First-principles data

Ac2SeH4 (R-3m) was studied in hybrid DFT (HSE06), where its calculated band-gap energy equals 3.6 eV.
Within PET-MAD-S 1.6 (machine-learned potential), Zr2GeAs3 (P-4m2) (remark: without LO-TO splitting) is found to have a highest Γ-point phonon frequency of 208 cm^-1.
Experiment gives MnGa4 (Im-3m) an ordered moment of 0.8 μB (for Mn, at 1.5 K, by neutron powder diffraction, on a polycrystal). Within hybrid DFT (HSE06), MnGa4 (Im-3m) ([110]–[001] shear strain: +4.5%) (remark: not the ground state) is found to have a near-Fermi-level density of states (DOS, window half-width ≈ 0.2 eV) of 0.299 states/eV per atom, a spin polarization near the Fermi level of 37.28 %, a largest local magnetic moment (spin contribution) of 1.821 μ_B, an energy relative to the unstrained structure of 5.907 meV per atom and a stress in shear of 2.681 GPa.
Within DFT (PBEsol), CoPtCu5 (R3m) (-2.4% biaxial strain in the (0001) plane) is found to have a near-Fermi-level density of states (DOS, window half-width ≈ 0.2 eV) of 0.495 states/eV per atom, a spin polarization near the Fermi level of -34.47 %, a largest local magnetic moment (spin contribution) of 1.567 μ_B and an average in-plane stress (σxx + σyy)/2 (tensile > 0) of -11.51 GPa.
Cu2HgSnTe4 (Ama2) was studied in hybrid DFT (HSE06), where its calculated band-gap energy equals 0.5 eV.
V2Ti4C3N3 (P3m1) was studied in PET-OMat-S (machine-learned potential), where its single-crystal elastic constant C44 equals 91.19 GPa, its ν_VRH equals 0.269, its polycrystalline longitudinal sound velocity equals 9.331 km/s, its transverse sound velocity vt of the polycrystalline aggregate equals 5.244 km/s and its Debye temperature (elastic) equals 813.3 K.
When GaAs (phase not stated) is measured, the band gap is 1.43 eV (E0 gap). Within rMS-RPBEl, SC16 GaAs (Pa-3) is found to have a calculated band-gap energy of 0.0 eV.
Within DFT (PBEsol), MgCo4Ga3 (R-3m) is found to have a volume of 12 Å³/atom.
InGa2B2Bi5 (R3m) (+3.6% biaxial strain in the (0001) plane) was studied in DFT (PBEsol), where its near-Fermi-level density of states (DOS, window half-width ≈ 0.2 eV) equals 0.213 states/eV per atom and its average in-plane stress (σxx + σyy)/2 (tensile > 0) equals 2.778 GPa.
Within MS1, SrNiSeO6 (P312) is found to have an average electron effective mass of 2.13 m_0.
Experimentally, AgC5N6H3 (P21/c) has a = 3.546, b = 12.373, c = 14.679 Å (single crystal, single-crystal X-ray diffraction, on the paper's own axes). Within DFT (r2SCAN), AgC5N6H3 (P2_1/c) (uniaxial strain ∥ [001]: +2.4%) (remark: doubtful: two programs disagree under PBEsol) is found to have an a of 3.537 Å.
Within DFT (LDA), Ag2InBi3 (Amm2) (+1.5% biaxial strain parallel to (001)) is found to have a near-Fermi-level density of states (DOS, window half-width ≈ 0.2 eV) of 0.440 states/eV per atom.
Within mBEEF, Li3UO4 (P2/c) (remark: doubtful: it includes the strain energy of another functional's geometry) is found to have an energy relative to the ordered I4/mmm structure of 55.97 meV per atom.
K4CuAgSbBi (Cm) (+1.5% uniaxial strain along [001]) was studied in evGW@r2SCAN, where its calculated smallest valence-to-conduction band gap at the same k-point equals 2.188 eV.
Within rMS-RPBEl, TaRhCoZn (F-43m) is found to have a near-Fermi-level density of states (DOS, window half-width ≈ 0.2 eV) of 0.382 states/eV per atom, an average Fermi velocity of 3.317 10⁵ m/s, a spin polarization near the Fermi level of 93.37 % and a largest local magnetic moment (spin contribution) of 1.143 μ_B.
Within DFT (PBEsol), AgCu3Zn4 (P4/mmm) (uniaxial strain ∥ [001]: +1.5%) is found to have a calculated band-gap energy of 0.0 eV.
Within hybrid DFT (HSE06), Cs3MoO3Cl3 (R3) (remark: doubtful) is found to have an average electron effective mass of 5.04 m_0.
Within DFT (PBEsol), SrSnZr2O6 (R3) (remark: without LO-TO splitting) is found to have a highest Γ-point phonon frequency of 642 cm^-1.
Within optB88-vdW, WPt3Se8 (C2/m) is found to have a near-Fermi-level density of states (DOS, window half-width ≈ 0.4 eV) of 0.380 states/eV per atom.
Within r2SCAN+D3(BJ), Ru2CuAl6 (C2/c) (uniaxial strain ∥ [010]: -1.5%) is found to have a near-Fermi-level density of states (DOS, window half-width ≈ 0.4 eV) of 0.437 states/eV per atom, an energy relative to the unstrained structure of 0.549 meV per atom and an applied uniaxial stress (σ > 0 for tension) of -0.201 GPa.
In experiments on unstrained Cu2HgGeS4 (high-temperature orthorhombic, Pmn21), the band gap is 1.6 eV. stannite-type Cu2HgGeS4 (-3% biaxial (110) strain at constant perpendicular cell length) was studied in hybrid DFT (HSE06), where its calculated band-gap energy equals 1.3 eV.
KRb3Li4Te4 (I4mm) (-1% biaxial strain parallel to (001)) was studied in HISS, where its calculated smallest valence-to-conduction band gap at the same k-point equals 3.473 eV.
Hf3VNi4 (P4/mmm) was studied in DFT (PBEsol) (remark: doubtful), where its E_MCA (positive: easy axis, negative: easy plane) equals -0.003 meV per atom.
In3AuAl3Ge2 (P-62m) (-2.4% biaxial strain parallel to (10-10)) was studied in hybrid DFT (HSE06) (remark: doubtful), where its energy relative to the unstrained structure equals 6.299 meV per atom.